First-principles data

Within SevenNet-l3i5 (machine-learned potential), copper carbodiimide (space group Cmcm) is found to have a cell volume per atom of 11.7 Å³/atom. When it is measured, the volume is 10.86 Å³/atom (diffraction). The (100) surface of hafnium oxide (space group Pmn21) (3.4 Å thick layer) was studied in r2SCAN meta-GGA, where its surface energy per unit area equals 1.38 J/m². Neutral antisite Cu on the Ga sublattice in CuGaSi2O6 (space group R3) (40-atom supercell, elemental reference states) was studied in MS1 (remark: doubtful: it includes the strain energy of another functional's geometry), where its defect formation enthalpy ΔH_f equals 1.16 eV. Within HSE06 hybrid DFT, a thin film exposing the (11-20) face of Pt7Ni2 (~7 Å thick ({211} of the parent cubic lattice), outermost Pt replaced by Pd) is found to have a density of states within about 0.2 eV of the Fermi energy of 0.468 states/eV per atom, a spin polarization near E_F of -41.14 % and a highest spin magnetic moment among all atomic sites of 1.500 Bohr magnetons. Within HSE06 hybrid DFT, the (100) surface of Mg2CuInS4 (space group I-42m) (14.0 Å thick layer) is found to have an ionization potential (IP) of 5.77 eV. Within r2SCAN meta-GGA, the (100) surface of Sr2Cu2Zn (space group Immm) (6.3 Å film) is found to have a vacuum work function of 2.62 eV. Within r²SCAN+D3(BJ), Ti2NbSn (space group Fm-3m) is found to have a density of states within about 0.4 eV of the Fermi energy of 0.708 states/eV per atom. Cr3MnO8 (space group Cm) was studied in r2SCAN meta-GGA, where its cell length a equals 11.83 angstrom, its cell length b equals 3.742 angstrom, its length of lattice vector c equals 6.167 angstrom, its density equals 4.328 g/cm³, its average nearest-neighbor distance equals 1.818 angstrom and its ∠(a, c) of the conventional cell equals 107.7 deg. Within DFT (PBEsol), MnNi5AlGa (space group Fmm2) is found to have a cell volume per atom of 11.3 Å³/atom. The (110) surface of Ba4P2O (space group Cmce) (16.2 Å thick layer) was studied in PET-MAD-S 1.6 (machine-learned potential), where its surface energy per unit area equals 0.62 J/m². AgCu2GaS4 (space group I-42m) was studied in PBEsol+DMFT, where its long-time d-shell moment in the paramagnet (maximum over sites) equals 0.028 Bohr magnetons and its largest unscreened (instantaneous) d-shell local moment equals 0.454 Bohr magnetons. Within WC, a Cu-for-Mg substitution in Ca2MgO3 (space group P-3m1) (substitution level 1/4) is found to have a total magnetic moment per cell of 1 Bohr magnetons and a highest spin magnetic moment among all atomic sites of 0.567 Bohr magnetons. Within r2SCAN meta-GGA, thallium fluoride (space group Pmmn) (remark: doubtful: it relaxed to a cell whose proportions differ from the given one's by over 8%) is found to have a cell volume per atom of 23.1 Å³/atom. In experiments on TlF (Pma2), the volume is 21.63 Å³/atom (diffraction). A freestanding sheet of YClBr2 (space group C2/m) (2 layers thick) was studied in r²SCAN+D3(BJ), where its average nearest-neighbor distance equals 2.720 angstrom, its thickness d from the bottommost to the topmost atom equals 9.559 angstrom and its mean interlayer distance equals 6.365 angstrom. Within r²SCAN+SOC, a Cl-for-B substitution in dinickel boride (space group I4/mcm) (substitution level 1/8) (remark: doubtful: it includes the strain energy of another functional's geometry) is found to have a substitution energy of 4.19 eV. Within HISS, the (10-10) surface of BaZn (space group P63/mmc) (12.0 Å thick layer) is found to have a vacuum work function of 2.56 eV. The (100) surface of SrAuP (space group I-4m2) (6.4 Å thick layer) was studied in HSE06 hybrid DFT, where its density of states within about 0.2 eV of the Fermi energy equals 0.441 states/eV per atom. Within r²SCAN+SOC, the (10-10) surface of Sc3PtZn3Si2 (space group P-62m) (5.6 Å thick layer) (remark: doubtful: it includes the strain energy of another functional's geometry) is found to have a surface energy per unit area of 1.67 J/m². Within DD-RSH-CAM, Rb2MgFeH6 (space group P-3m1) is found to have a calculated energy gap of 7.05 eV. Within DFT (PBEsol), Ba6Se3S2 (space group C2) is found to have an excess enthalpy over a mechanical mixture of C2/m Ba6S5 and C2/m Ba6Se5 of 3.150 meV/atom. HfZr3VN5 (space group I4mm) was studied in MACE-MPA-0 (machine-learned potential) (remark: not the ground state), where its modulus of rigidity (Hill average) equals 118.1 GPa, its VRH Young's modulus equals 306.1 GPa, its C11 equals 412.8 GPa, its C12 equals 195.2 GPa, its C13 equals 149.0 GPa and its C33 equals 439.5 GPa. Within DFT (PBEsol), the (010) surface of CaSn4Se6 (space group Cmm2) (8.8 Å film) is found to have an average nearest-neighbor distance of 2.732 angstrom, a z_max − z_min of the slab's atomic positions of 6.396 angstrom and a shortest interatomic distance of 2.680 angstrom. V substituting for Nb in NbS (space group P-3m1) (1 in 18) was studied in r2SCAN meta-GGA, where its substitution energy equals 0.32 eV. Within DFT (PBEsol), a Zn-for-Al substitution (site 4 of 4) in WMoPtAl9 (space group P312) (substitution level 1/27) is found to have a substitution energy of 0.16 eV.